Calculated properties

formula & symmetry & system & experimental value & functional & result \\
\hline
Sb₈S₃ (011̄5) surface & R3̄m & - & - & r2SCAN+D4 & specific surface energy 0.46 J/m2 \\
V2Mn3Al & P-3m1 & - & - & r²SCAN & E_f -0.33 eV per atom \\
chalcopyrite MgSnAs₂ & - & - & - & full matrix elements in PBEsol, on HSE06's bands & μe from full e–ph matrix elements 4100 cm2/V·s \\
In5As3Se3 & Cm & (22-1) surface & - & r2SCAN+rVV10 & specific surface energy 0.68 J/m2 \\
Cu₂S & P4₃2₁2 & temperature: 300 & - & Boltzmann equation in the hybrid HSE06 & avg. phonon linewidth/frequency (300 K, BTE, HSE06) 9.78 % \\
Bi₅Ru₂O₁₂ & C2/m & - & - & r²SCAN & theoretical minimum vertical gap between the valence and conduction bands 0.78 eV \\
LaCo₅Ge₃ & Cmcm & - & - & r²SCAN & K0 130 GPa \\
Li₄Fe(As₃O₉)₂·4H₂O & P1̄ & - & - & r2SCAN+U & ρ_calc 3.17 g/cm3; energy relative to the most stable decomposition products 53 meV per atom \\
maleevite (BaSi₂B₂O₈) & - & (210) face & - & r²SCAN & specific surface energy 0.79 J/m2 \\
La₂SeCl₂ & R3̄m & - & - & linear response in PBEsol & EPC constant λ 0.35 \\
calcium ferrite-type MgAl2O4 & Pnma & - & MgAl2O4 (Fd-3m): volume = 9.42 Å³/atom (diffraction) & r2SCAN0 & cell volume per atom 8.4 Å³ per atom \\
Rb₂CuBr₅ & I4mm & - & - & HSE & theoretical Eg 0.94 eV \\
Ca₂Hf₇O₁₆ & R3̄ & - & - & an optimally tuned hybrid (PBE-based) & optimally tuned short-range exact-exchange fraction 28.3 %; spread Ω of the Wannier function used in the optimal tuning 1.07 Å² \\
MgFeGe₂O₆ & C2/c & - & - & harmonic phonons in HSE06 (with PBEsol+U's Born charges) & one-dimensional root-mean-square displacement of magnesium at 298 K (HSE06) 0.079 angstrom; average vibrational frequency of Mg (HSE06) 301 cm-1 \\
MgPd₆Tl & I4mm & - & - & r²SCAN & ρ_calc 11.34 g/cm3; energy relative to the most stable decomposition products 8 meV per atom; cohesive energy (E_coh) 3.90 eV per atom; density of states at the Fermi energy 0.81 per eV per atom \\
Mo2Ga2C & P63/mmc & - & - & r²SCAN & r2SCAN resistivity of a square wire of width 8 nm at room temperature, including any spin-orbit correction 29.2 μΩ·cm; Drude relaxation time at room temperature (r2SCAN, with any spin-orbit correction) 14.0 fs; electrical resistivity due to phonon scattering at 77 K in the Ziman approximation, using r2SCAN with any correction for spin-orbit interaction 3.46 μΩ·cm; r2SCAN plasma energy including any spin-orbit correction 3.56 eV; r2SCAN phonon-limited temperature coefficient of resistivity α at room temperature with any correction for spin-orbit coupling 0.407 % per K; ρ_max/ρ_min over crystal directions 9.09 \\
AuCdIn & F4̄3m & - & - & the Boltzmann equation for a metal (on r2SCAN's electron-phonon coupling, with PBEsol's spin-orbit correction) & electron mean free path λ (300 K) 16.0 nm; phonon-limited electrical resistivity at room temperature (r2SCAN, including any spin-orbit correction) 6.52 μΩ·cm; r2SCAN resistivity of a square wire of width 8 nm at room temperature, including any spin-orbit correction 18.5 μΩ·cm; Drude relaxation time at room temperature (r2SCAN, with any spin-orbit correction) 11.8 fs; maximum-to-minimum directional resistivity ratio from r2SCAN with any spin-orbit coupling correction 1.00; electrical resistivity due to phonon scattering at room temperature in the direction of highest conductivity (r²SCAN plus any spin-orbit coupling correction) 6.52 μΩ·cm \\
Sr₂FeSbO₆ (111) surface & P2₁/c & - & - & r2SCAN+U & specific surface energy 1.41 J/m2 \\
LaMn3Cr4O12 & Im-3 & - & - & r²SCAN & ρ_calc 5.79 g/cm3; energy relative to the most stable decomposition products -8 meV per atom; cohesive energy (E_coh) 5.60 eV per atom \\
galena (PbS) & Fm3̄m & - & volume = 25.86 Å³/atom (120 K, diffraction) & rev-vdW-DF2 & cell volume per atom 26.6 Å³ per atom \\
Ti₈C₂N₃ & R3̄m & element: Ti & - & r2SCAN, harmonic & RMS displacement of Ti along one axis at 298 K (r2SCAN) 0.058 angstrom \\
Cu₂MgSiSe₄ & Pmn2₁ & - & - & r²SCAN & λ (r2SCAN, 0.1 holes/atom) 0.33; Allen–Dynes log-average phonon frequency (0.1 holes/atom, r2SCAN) 10.3 meV; superconducting critical temperature Tc at a hole doping of 0.1 per atom (anisotropic theory, r2SCAN) 0.1 K; superconducting critical temperature Tc at a hole concentration of 0.1 per atom in r2SCAN 0.1 K \\
LiPdH & P4/mmm & - & - & r²SCAN & cell volume per atom 10.0 Å³ per atom \\
Co₇Ni & Fm3̄m & - & - & r²SCAN & E_f 0.01 eV per atom \\
ScRu4Sn3 & Im-3m & - & - & r²SCAN & ρ_calc 10.31 g/cm3; energy relative to the most stable decomposition products -20 meV per atom; cohesive energy (E_coh) 5.26 eV per atom; density of states at the Fermi energy 0.22 per eV per atom \\
anti-PbCl2-type Cs₂Se & - & - & - & r2SCAN+rVV10 & net spin moment 0.00 Bohr magnetons per atom \\
NbTcBe₄ & P6₃mc & - & - & r²SCAN & E_f -0.44 eV per atom \\
MgGa2Te2S2 & P-3m1 & - & - & r2SCAN+rVV10 & cell volume per atom 25.9 Å³ per atom \\
orthorhombic perovskite LaCrO₃ & - & - & bulk modulus = 188 GPa (high-pressure neutron powder diffraction at room temperature) & r²SCAN & K0 186 GPa \\
Ca2Co4Ge3P & P4mm & (103) surface & - & r2SCAN+rVV10 & specific surface energy 1.40 J/m2 \\
ordered Cd₀.₈Zn₀.₂Te & R3m & temperature: 600, bands: hse06, doping: 21 & - & Boltzmann transport with scattering in proportion to the density of states (r2SCAN's bands fitted to HSE06's, without spin-orbit coupling) & Seebeck coefficient at 600 K and a hole concentration of 10²¹ cm⁻³ with a scattering rate proportional to the density of states 51.7 μV K⁻¹ \\
CuGa₅Se₈ & P4̄2m & temperature: 300, mass of: Ga, mass: 114.8 & - & Boltzmann equation in r2SCAN, with Ga's mass set to 114.8 & wave-like tunneling fraction of the lattice thermal conductivity at room temperature from the Boltzmann transport equation in r2SCAN with the mass of one element altered 2.00 %; 4-phonon to total scattering rate ratio τ_4ph⁻¹/τ_tot⁻¹ for heat-carrying modes with one element's mass rescaled (phonon BTE, r2SCAN, 300 K) 10.0 %; κ-weighted median phonon MFP at room temperature with mass substitution on one element (Boltzmann transport, r2SCAN meta-GGA) 94.2 nm; a-axis lattice thermal conductivity κ_lat at room temperature with mass substitution on one element (r2SCAN, phonon BTE) 7.49 W/m-K; κL along b at room temperature (r2SCAN, phonon BTE, modified mass for one element) 7.49 W/m-K; κph ∥ c (300 K, phonon BTE, DFT-r2SCAN, modified mass for one element) 4.62 W/m-K \\